CaZn₂Al₂ (space group I4/mmm, no. 139) by DFT (PBEsol) → lattice constant a 4.0759 Å, lattice constant c 11.2444 Å; vs experimental value: a = 4.127, c = 11.671 Å